Ge1 Hf1 O4 [I4̄m2, no. 119], with the lattice vectors of TiGeO₄ | DFT (r2SCAN) | bulk modulus B_0 298 GPa; vs experimental value: Ge1 Hf1 O4 (I41/a): bulk modulus = 242 GPa (high-pressure angle-dispersive powder X-ray diffraction)
Ba1 In4 Sb2 [C2/m, no. 12] | PET-OMAD-S (machine-learned potential) | bulk modulus B_0 36 GPa
Ca1 In4 Ti2 [I4/mmm, no. 139] | DFT (PBEsol) | bulk modulus B_0 76 GPa
Pd1 Sr5 [P4/mmm, no. 123] | SevenNet-0 (machine-learned potential) | bulk modulus B_0 16 GPa
Ag2 S8 Sn1 Y2 Zr1 [C2/m, no. 12] | MACE-MPA-0 (machine-learned potential) | bulk modulus B_0 57 GPa
C24H15F6O8BiS8 [P-1] | rVV10 | bulk modulus B_0 25 GPa
Ag2 Al5 Ti1 [I4/mmm, no. 139] | DFT (r2SCAN) | bulk modulus B_0 108 GPa
In1 Mg2 Pt2 Zn1 [P4̄m2, no. 115] | MACE-MPA-0 (machine-learned potential) | bulk modulus B_0 73 GPa
Mg4Se3S [P-43m] | DFT (r2SCAN) | bulk modulus B_0 52 GPa
antiperovskite Mn4N [Pm-3m] | DFT (r2SCAN) | bulk modulus B_0 113 GPa
KLiTlSb [R3m] | DFT (PBEsol) | bulk modulus B_0 18 GPa
Bi2 P2 Sc1 Ti3 [P3m1, no. 156] | PET-MAD-S 1.6 (machine-learned potential) | bulk modulus B_0 96 GPa
Ir1 Pd1 [I4₁/amd, no. 141], with the lattice vectors of IrNi | SevenNet-0 (machine-learned potential) | bulk modulus B_0 628 GPa
Cd1 Cl8 Cu4 Hg1 [Amm2, no. 38] | GFN1-xTB (tight binding) | bulk modulus B_0 16 GPa
Co2 Mn2 Ni5 [C2/m, no. 12] | MEAM (force field) | bulk modulus B_0 183 GPa
L12 ZrIr3 [Pm-3m], at 2 GPa | PET-OMAD-S (machine-learned potential) | bulk modulus B_0 273 GPa
C2 Lu1 [C2/c, no. 15] | PET-OMat-S (machine-learned potential) | bulk modulus B_0 100 GPa
Hf2Sn [P63/mmc] | hybrid DFT (HSE06) | bulk modulus B_0 120 GPa
Cd2 In1 Rh3 [P4/mmm, no. 123] | DFT (r2SCAN) | bulk modulus B_0 159 GPa
C2 Nb3 P2 Ti1 [P3m1, no. 156] | MACE-MPA-0 (machine-learned potential) | bulk modulus B_0 231 GPa
Ba2SnBi5 [I4mm], on the lattice of Ba2AlBi5 | DFT (PBEsol) | bulk modulus B_0 39 GPa
Ag2 Co4 Mo1 Ti1 [P4̄m2, no. 115] | MACE-MPA-0 (machine-learned potential) | bulk modulus B_0 161 GPa
BaAgAlGa2 [Imm2] | SevenNet-l3i5 (machine-learned potential) | bulk modulus B_0 50 GPa
Ga2B3As3Sb2 [Imm2] | PET-OMat-S (machine-learned potential) | bulk modulus B_0 80 GPa